DFT results

compound & symmetry & system & method & result & observed \\
\hline
hexagonal diamond elemental silicon & P6$_3$/mmc, hexagonal & - & HSEsol & computed bandgap 0.9 eV & band gap = 1.2 eV (4-layer polytype, optical transmission) \\
Ag3NbS3Se & R3m & - & r2SCAN & m$_e$* 1.33 m_0 & - \\
Bi2TeO6 & Cmce & -3% biaxial strain in the (100) plane & MACE-MPA-0+D3(BJ) (machine-learned potential) & energy relative to the unstrained structure 17.48 meV atom⁻¹; average in-plane stress (tensile positive) -6.966 GPa & - \\
Ca$_4$Ir$_2$Co$_2$AlGa & C2, monoclinic & - & optPBE-vdW & total magnetic moment per atom 0.2 μ_B/atom & - \\
indium gallium aluminum nitride In$_2$GaAlN$_4$ & Imm2, orthorhombic & under biaxial strain of +2% in the (001) plane, other dimensions fixed & PBEsol & computed bandgap 0.2 eV & - \\
Ni-Cu-Ga compound Ni$_3$Cu$_2$Ga & Cmmm, orthorhombic & uniaxial strain ε = +3% along [001] & LDA & density of states within about 0.2 eV of the Fermi energy 0.603 states/eV per atom & - \\
Ge$_3$Si$_5$ & Pmm2, orthorhombic & - & PBEsol & computed minimum direct band gap 0.487 eV & - \\
Mg3HgSe4 & Pmm2 & on the lattice of Cd3HgSe4 & PBEsol & Voigt–Reuss–Hill shear modulus 15.88 GPa; isotropic Young's modulus in the Voigt–Reuss–Hill (VRH) scheme 41.74 GPa; ν$_{VRH}$ 0.314; longitudinal wave velocity of the polycrystalline aggregate 3.688 km/s; polycrystalline transverse sound velocity 1.921 km/s & - \\
thallium arsenic selenide & R3m, rhombohedral & uniaxial strain ε = +0.75% along [1-100] & GW (G0W0 from PBEsol) & computed minimum direct band gap 0.705 eV & unstrained Tl3AsSe3 (R3m): band gap = 1.3 eV \\
Co-Ag-Cu-Al compound CoAgCuAl$_5$ & P3m1, trigonal & - & r2SCAN & density of states within about 0.2 eV of the Fermi energy 0.296 states/eV per atom & - \\
Ba-Ca-Sn compound BaCa$_2$Sn$_4$ & Immm, orthorhombic & - & HSE06 & density of states within about 0.2 eV of the Fermi energy 0.361 states/eV per atom; Voigt–Reuss–Hill shear modulus 19.24 GPa; isotropic Young's modulus in the Voigt–Reuss–Hill (VRH) scheme 49.03 GPa; ν$_{VRH}$ 0.274; longitudinal wave velocity of the polycrystalline aggregate 3.517 km/s; polycrystalline transverse sound velocity 1.962 km/s & - \\
MgHfSi$_2$O$_7$ & C2, monoclinic & - & r2SCAN & average distance from the Hf site to its 6 nearest neighbors 2.076 Å & - \\